Computed values

Crystal & Space group & System & Functional & Result & experimental value \\
\hline
NiRuTaO6 & Cmmm & - & hybrid DFT (HSE06) & net moment 0.1 μB per atom & - \\
TiNb$_2$Fe$_6$Sn$_3$ & Immm & double counting: fixed, bands: pbesol, kelvin: 600 & PBEsol+DMFT at 600 K with a fixed double counting, paramagnetic & paramagnet's gap by DMFT 0.0 eV; mass enhancement by DMFT 2.40; electronic heat capacity coefficient γ by DMFT, per formula unit 86.8 mJ/(mol K²); paramagnet's largest lasting local moment along one axis by DMFT 0.70 μB; largest instantaneous local moment along one axis by DMFT 1.85 μB & - \\
Be$_2$GaAl$_5$Si$_2$N$_{10}$ & P2$_1$ & (10$\bar{1}$)-oriented surface & DFT (r2SCAN) & ionization potential 5.7 eV & - \\
Li$_2$WTcO$_6$ & R3 & - & r²SCAN+U & calculated band gap 1.9 eV & - \\
WCo$_2$Pt & Fm$\bar{3}$m & - & DFT (r2SCAN) & shear modulus 95 GPa; Young's modulus 255 GPa & - \\
Cr$_3$BO$_6$ & Pnma & - & derived from the RPA on the spins' coupling (on r²SCAN+U's orbitals) & lead of the best antiparallel order over parallel spins by the RPA 25 meV per magnetic atom & - \\
KCd$_5$ & P6/mmm & NSP calculation & DFT (r2SCAN) & volume 26 Å³ per atom & - \\
BeZr$_2$O$_5$ & P2$_1$/c & - & hybrid DFT (HSE06) & calculated least direct gap 5.13 eV & - \\
Fe(SCN)$_2$ & C2/m & - & hybrid DFT (HSE06) & calculated band gap 2.9 eV & band gap 3.2 eV (powder, diffuse reflectance) \\
Ti2GeO6 & Ibam & - & derived from DFT (r²SCAN) & band gap of the r2SCAN run from which G0W0 starts 4.43 eV & - \\
K$_4$TiSiF$_{12}$ & P$\bar{3}$m1 & - & derived from DFT (r²SCAN) & band gap of the r2SCAN run from which G0W0 starts 5.32 eV & - \\
Ba$_3$SrCa$_4$Re$_8$O$_{24}$ & Pm & - & hybrid DFT (HSE06) & net moment 0.0 μB per atom & - \\